{"compound": "Y12InSn3", "space_group": "P4/mmm", "method": "SevenNet-0 (machine-learned potential)", "volume [Å^3/atom]": 29}
{"compound": "CuPN₂", "space_group": "I4̄2d", "method": "DFT-HSE06", "electron effective mass [m0]": 0.38}
{"compound": "NbCuCo", "space_group": "P6₃/mmc", "method": "r2SCAN+rVV10", "ΔE_f [eV per atom]": 0.0}
{"compound": "ScRhPtSn", "space_group": "I4̄m2", "system": "+4.5% (110) biaxial strain", "method": "PET-OMAD-S (machine-learned potential)", "E_strained − E_unstrained [meV per atom]": 56.03, "direction-averaged in-plane stress σ_ip (positive for tension) [GPa]": 11.43}
{"compound": "HfTiVSe₆", "space_group": "Cm", "system": "+3% uniaxial deformation along [010]", "method": "BEEF-vdW", "DOS within ~0.2 eV of E_F [states/eV per atom]": 0.542, "spin polarization near the Fermi level [%]": 79.50, "largest single-site spin moment (m_max) [Bohr magnetons]": 1.288, "E_strained − E_unstrained [meV per atom]": 5.539, "uniaxial stress (+ tensile, − compressive) [GPa]": 2.287}
{"compound": "Ti₃Cu₂In₃", "space_group": "P6̄2m", "system": "+0.8% (0001) biaxial strain", "method": "DFT-PBEsol", "volume [Å^3/atom]": 17}
{"compound": "C₆H₁₈SSi₂", "space_group": "C2/c", "system": "at a pressure of 4 GPa", "method": "r2SCAN+rVV10", "calculated smallest direct gap [eV]": 5.364}
{"compound": "PrVOSe₂", "space_group": "C2/m", "method": "PBEsol+DMFT", "largest long-lived d-shell local moment in the paramagnetic state [Bohr magnetons]": 2.135, "maximum instantaneous local moment of a d shell [Bohr magnetons]": 2.510}
{"compound": "kyanite (Al₂SiO₅)", "space_group": "P1̄", "system": "-1.2% (100) biaxial strain", "method": "PET-OMat-S+D3(BJ) (machine-learned potential)", "volume [Å^3/atom]": 9, "lab value": "unstrained Al2SiO5 (P-1): volume = 9.17 Å³/atom (298 K, diffraction)"}
{"compound": "C₈H₂₀Cu₂I₂N₄S₄", "space_group": "P1̄", "system": "at a pressure of 2 GPa", "method": "HSE06+D3", "calculated energy band gap [eV]": 3.2}
{"compound": "Cd₂HgS₂Se", "space_group": "Imm2", "method": "GLLB-SC", "orientationally averaged effective hole mass (harmonic average) [m0]": 0.235}
{"compound": "SrEu₂Al₆Ge₆", "space_group": "P3̄1m", "method": "DFT-r2SCAN", "calculated energy band gap [eV]": 0.0}
{"compound": "InSnCrCl₆", "space_group": "P3", "method": "DD-RSH-CAM", "magnetization M [Bohr magnetons per atom]": 0.3}
{"compound": "ZrNbGa₄", "space_group": "P6/mmm", "method": "PET-OMat-S (machine-learned potential)", "remark": "without LO-TO splitting", "highest phonon wavenumber at q = 0 (without LO–TO splitting) [1/cm]": 218}
{"compound": "VRu4Ge3", "space_group": "I4/mmm", "method": "DFT (LDA)", "remark": "doubtful", "spin polarization near the Fermi level [%]": 71.09}
{"compound": "InLaS2", "space_group": "R-3m", "method": "MACE-MPA-0 (machine-learned potential)", "remark": "without LO-TO splitting", "highest phonon wavenumber at q = 0 (without LO–TO splitting) [1/cm]": 249}
{"compound": "LAO", "space_group": "Pm3̄m", "system": "in the LaTiO₃ lattice", "method": "DFT-PBEsol", "remark": "without LO-TO splitting", "highest phonon wavenumber at q = 0 (without LO–TO splitting) [1/cm]": 547}
{"compound": "TiS₂O₆", "space_group": "P3̄m1", "method": "r2SCAN+D3(BJ)", "volume [Å^3/atom]": 13}
{"compound": "CaFeCoC2", "space_group": "I-4m2", "method": "DFT-PBEsol", "volume [Å^3/atom]": 11}
{"compound": "W₂RuNi", "space_group": "P4/mmm", "method": "DFT-r2SCAN", "DOS within ~0.2 eV of E_F [states/eV per atom]": 0.515, "mean carrier speed at the Fermi energy [10⁵ m/s]": 5.161, "Voigt–Reuss–Hill shear modulus [GPa]": 130.9, "isotropic Young's modulus in the Voigt–Reuss–Hill (VRH) scheme [GPa]": 343.4, "single-crystal elastic constant C11 [GPa]": 397.4, "single-crystal elastic constant C12 [GPa]": 302.7}
{"compound": "SnGe2SeTe2", "space_group": "Cm", "method": "DFT-r2SCAN", "a [Å]": 18.66, "b-axis lattice constant [Å]": 4.206, "unit cell dimension c [Å]": 4.382, "density ρ [g cm⁻³]": 5.852, "mean distance to the closest neighbouring atom [Å]": 2.744, "angle β between the conventional lattice vectors a and c [deg]": 99.27}
{"compound": "InBi₄Se₇", "space_group": "P3̄m1", "system": "-1% (0001) biaxial strain", "method": "r2SCAN+D3(BJ)", "strain along the (0001) plane normal [%]": 1.192}
{"compound": "SrCaNI", "space_group": "P6̄m2", "system": "P3m1 atomic arrangement with 0% mixed pairs", "method": "DFT-HSE06", "density ρ [g cm⁻³]": 4.488, "mean distance to the closest neighbouring atom [Å]": 2.770, "a [Å]": 3.900, "unit cell dimension c [Å]": 30.18}
{"compound": "Pt₂Ni₃CoAl₆", "space_group": "Amm2", "method": "DFT (LDA)", "DOS within ~0.4 eV of E_F [states/eV per atom]": 0.490, "largest single-site spin moment (m_max) [Bohr magnetons]": 0.000}